MnCoGe (space group Pnma)
functional: DFT-PBEsol
magnetic moment per atom: 1.20 Bohr magnetons per atom
experimental value: saturation moment per atom = 1.29 μB (polycrystal, 2 K, magnetometry to 7 T)

InSbSe3 (space group Pnma), (100)-oriented surface, 5.0 Å thin film
functional: PBEsol+D3(BJ)
remark: doubtful: it includes the strain energy of another functional's geometry
surface energy σ: 0.47 J m-2

HfFePd6 (space group P4/mmm), neutral vacancy on the palladium sublattice (VPd) (next to 4 Hf and 8 Pd), 32 atoms/cell
functional: DFT-PBEsol
mean outward displacement of first-shell atoms from the defect site: -0.039 Å
maximum atomic displacement in the host lattice: 0.054 Å

TiTaWRu (space group P4mm), (110) surface, 17.7 Å film
functional: DFT-r2SCAN
work function φ: 4.59 eV